AlBiLa₂O₆ (P4/mmm, #123)
functional: DFT-r2SCAN
remark: doubtful
density of states at the Fermi level: 0.241 states/eV per atom

In₂NP (P6̄m2, #187)
functional: PBE+D3(BJ)
formation energy: 0.60 eV per atom

Al₃As₂P (Imm2, #44), pressurized to 6 GPa
functional: CHGNet 0.3.0 (machine-learned potential)
volume: 20.8 Å³ per atom

CaSnO2 (P4mm)
functional: DFT-PBE
volume: 18.7 Å³ per atom

Mn₃NZn (Pm3̄m, #221)
functional: DFT (LDA)
magnetic moment: 0.65 μB per atom

CdPb₂Sn₃Te₆ (P4/mmm, #123), uniaxial strain ∥ [110]: +1%
functional: MACE-MPA-0 (machine-learned potential)
energy relative to the unstrained cell: 0.838 meV/atom
uniaxial stress, positive in tension: 0.798 GPa

Ni₃PtSi₄ (Pm, #6), pressurized to 2.5 GPa
functional: DFT-PBE
density of states within about 0.2 eV of the Fermi level: 0.294 states/eV per atom

Cu₅Ni₂ (R3̄m, #166), biaxially strained by -1.2% in the (0001) plane
functional: DFT (LDA)
strain normal to the (0001) plane: 0.863 %

CoSO4 (Cmcm), spins ferromagnetic
functional: r²SCAN+rVV10
largest spin moment on one atom: 2.731 μB
experiment: CoSO4 (α, Cmcm): ordered moment = 3.3 μB (for Co, 4.2 K)

rock-salt YSe (Fm-3m), at 1 GPa
functional: DFT-PBE
volume: 23.7 Å³ per atom
experiment: YSe (Fm-3m) at ambient pressure: volume = 23.19 Å³/atom (diffraction)

Ga4TeSeS2 (P3m1), -1% biaxial strain in the (0001) plane
functional: PET-MAD-S 1.6+D3(BJ) (machine-learned potential)
energy relative to the unstrained cell: 1.803 meV/atom
mean in-plane stress, positive in tension: -1.212 GPa

fcc Ir (Fm-3m)
functional: DFT-PBEsol
elastic constant C44: 281.2 GPa
Poisson's ratio (Hill average): 0.241
longitudinal speed of sound in a polycrystal: 5.593 km/s
transverse speed of sound in a polycrystal: 3.265 km/s
elastic Debye temperature: 446.8 K
experiment: C44 = 270 GPa (0 K), Poisson's ratio = 0.26 (fcc, 298 K, annealed), longitudinal speed of sound = 5.38 km/s (298 K), transverse speed of sound = 3050 m/s (fcc), Debye temperature = 420 K (low-temperature value)